{"formula": "Ni6Pd2GeSi7", "sg": "Pm, No. 6", "xc": "LDA", "remark": "doubtful: it includes the strain energy of another functional's geometry", "E_form [eV/atom]": -0.6}
{"formula": "NiTi", "sg": "P21/m", "xc": "AM05", "N(E) within ~0.2 eV of EF [states/eV per atom]": 0.704, "mean carrier speed at the Fermi energy [10⁵ m/s]": 2.003}
{"formula": "ordered Cd0.8Hg0.2Te", "sg": "Imm2, No. 44", "case": "under uniaxial strain of +0.5% in the [100] direction", "xc": "LDA", "CBM effective mass [m_0]": 0.03}
{"formula": "PdCs2F6", "sg": "Fm-3m, No. 225", "xc": "PET-OMAD-S (machine-learned potential)", "atomic volume [Å3/atom]": 20, "expt.": "volume 20.25 Å³/atom (diffraction)"}
{"formula": "Al2CoRu", "sg": "P4/mmm, No. 123", "case": "under uniaxial strain of -1% in the [110] direction", "xc": "GGA-PBE", "calculated energy band gap [eV]": 0.0}
{"formula": "VSi2C2Sn", "sg": "P3m1", "xc": "PET-OMat-S (machine-learned potential)", "minimum optical phonon frequency ω_min at the Γ point (imaginary modes negative) [cm⁻¹]": 51.13}
{"formula": "diamond (C)", "case": "(001) plane strained biaxially by +3%", "xc": "GGA-PBE", "average high-frequency dielectric constant": 5.849, "long-wavelength refractive index n∞ averaged over polarisation directions": 2.418, "linear birefringence (e-ray index minus o-ray index)": -0.085, "expt.": "unstrained C (diamond, Fd-3m): electronic permittivity 5.67 (square of refractive index, optical refractive index), refractive index 2.419 (at 589 nm, yellow light); unstrained C (graphite, P63/mmc): size of the birefringence 0.5 (single crystal)"}
{"formula": "TiSiO4", "sg": "P63mc, No. 186", "xc": "SevenNet-l3i5 (machine-learned potential)", "atomic volume [Å3/atom]": 21}
{"formula": "Ti3WS3Se5", "sg": "Pm, No. 6", "xc": "GGA-PBEsol", "N(E) within ~0.4 eV of EF [states/eV per atom]": 0.496}
{"formula": "Sc2GeSiO7", "sg": "Cm, No. 8", "xc": "HSE03", "calculated min. direct gap [eV]": 6.296}
{"formula": "SnZrSr2O6", "sg": "P4/mmm, No. 123", "xc": "r²SCAN", "theoretical density [g/cm^3]": 5.755, "mean NN distance [angstrom]": 2.210, "lattice parameter a [angstrom]": 4.120, "cell parameter along the c axis [angstrom]": 8.181, "average of the 4 shortest interatomic distances from the Sr site [angstrom]": 2.875}
{"formula": "CuCo", "sg": "Cmmm, No. 65", "case": "external pressure of 10 GPa", "xc": "GGA-PBEsol", "N(E) within ~0.2 eV of EF [states/eV per atom]": 1.003, "mean carrier speed at the Fermi energy [10⁵ m/s]": 3.171, "electron spin polarization in an energy window around EF [%]": -65.82, "highest spin magnetic moment among all atomic sites [μB]": 1.549}
{"formula": "In2AsP", "sg": "P-4m2", "case": "+1% uniaxial strain along [001]", "xc": "PET-OMAD-S (machine-learned potential)", "remark": "without LO-TO splitting", "top zone-centre optical mode [cm⁻¹]": 296}
{"formula": "Zn2Ca3SrP4", "sg": "Amm2, No. 38", "xc": "r²SCAN", "atomic volume [Å3/atom]": 27}
{"formula": "SnPbSbCl", "sg": "R3m, No. 160", "xc": "GGA-PBEsol", "atomic volume [Å3/atom]": 30}
{"formula": "GeSiO4", "sg": "I-4", "case": "-3% uniaxial strain along [100]", "xc": "GGA-PBE", "energy relative to the unstrained structure [meV atom⁻¹]": 2.928, "uniaxial tensile stress (negative in compression) [GPa]": -1.593}
{"formula": "SnSiO4", "sg": "Pc", "case": "+2% biaxial strain in the (001) plane, other dimensions held", "xc": "TPSS", "energy relative to the unstrained structure [meV atom⁻¹]": 3.055, "mean in-plane stress (negative in compression) [GPa]": 1.751}
{"formula": "VScAs2Br2", "sg": "Pm, No. 6", "case": "under uniaxial strain of +1.5% in the [010] direction", "xc": "PBE+D3(BJ)", "remark": "doubtful", "directionally averaged hole effective mass (harmonic mean) [m_0]": 1.949}
{"formula": "TaW2Si6", "sg": "C2/m, No. 12", "xc": "GGA-PBE", "calculated energy band gap [eV]": 0.0}
{"formula": "Hg2AgAu", "sg": "Pmm2, No. 25", "case": "(001) plane strained biaxially by -2.25%", "xc": "GGA-PBEsol", "N(EF) [states/eV per atom]": 0.321, "mean in-plane stress (negative in compression) [GPa]": -2.064}
{"formula": "TaKO3", "sg": "Pm-3m, No. 221", "case": "(001) plane strained biaxially by -0.8%", "xc": "PBE0@PBE", "calculated min. direct gap [eV]": 5.212, "expt.": "unstrained TaKO3 (Pm-3m): smallest direct gap 4.15 eV (295 K, spectroscopic ellipsometry)"}
{"formula": "NiPtCo2Si4", "sg": "Pm, No. 6", "case": "(001) plane strained biaxially by -0.5%", "xc": "PET-OMat-S (machine-learned potential)", "atomic volume [Å3/atom]": 13}
{"formula": "1T-HfS2", "sg": "P-3m1, No. 164", "xc": "LDA", "remark": "without LO-TO splitting", "top zone-centre optical mode [cm⁻¹]": 340, "expt.": "highest zone-centre phonon 337.4 cm⁻¹ (1T, single crystal, 300 K, Raman scattering)"}
{"formula": "Mg3S2Se", "sg": "R3", "xc": "PBE+D3", "CBM effective mass [m_0]": 0.23}
{"formula": "NbWTaP3", "sg": "Cm, No. 8", "xc": "PET-OMAD-S (machine-learned potential)", "atomic volume [Å3/atom]": 15}
{"formula": "BP", "sg": "R-3m, No. 166", "xc": "GGA-PBE", "second-order elastic constant C33 [GPa]": 395.2, "second-order elastic constant C44 [GPa]": 141.0, "Voigt-Reuss-Hill Poisson ratio ν_VRH": 0.128, "Vickers hardness HV from an empirical formula [GPa]": 23.86, "polycrystalline P-wave velocity [km/s]": 11.22, "polycrystalline shear wave velocity [km/s]": 7.331, "expt.": "BP (F-43m): Poisson's ratio 0.15 (polycrystal, derived from nanoindentation modulus and X-ray bulk modulus), Vickers hardness 33 GPa (indentation)"}
{"formula": "K6SbBi", "sg": "P-6m2, No. 187", "xc": "PET-MAD-S 1.6 (machine-learned potential)", "minimum optical phonon frequency ω_min at the Γ point (imaginary modes negative) [cm⁻¹]": 35.76}
{"formula": "Al2Co3Fe12Gd2", "sg": "R-3m, No. 166", "xc": "PBE+U", "atomic volume [Å3/atom]": 14}
{"formula": "ZrHf2SiO8", "sg": "P2, No. 3", "xc": "GGA-PBE", "atomic volume [Å3/atom]": 13}
{"formula": "Sn8C7Ge", "sg": "P3m1, No. 156", "case": "(0001) plane strained biaxially by +0.8%", "xc": "rev-vdW-DF2", "N(E) within ~0.4 eV of EF [states/eV per atom]": 0.128, "mean in-plane stress (negative in compression) [GPa]": 1.868}
{"formula": "PbGaTi6", "sg": "P-6m2, No. 187", "case": "under uniaxial strain of +2% in the [11-20] direction", "xc": "GGA-PBEsol", "remark": "doubtful", "N(E) within ~0.2 eV of EF [states/eV per atom]": 0.933}
{"formula": "MoNbS3Se", "sg": "P3m1, No. 156", "xc": "optB88-vdW", "N(E) within ~0.2 eV of EF [states/eV per atom]": 0.466}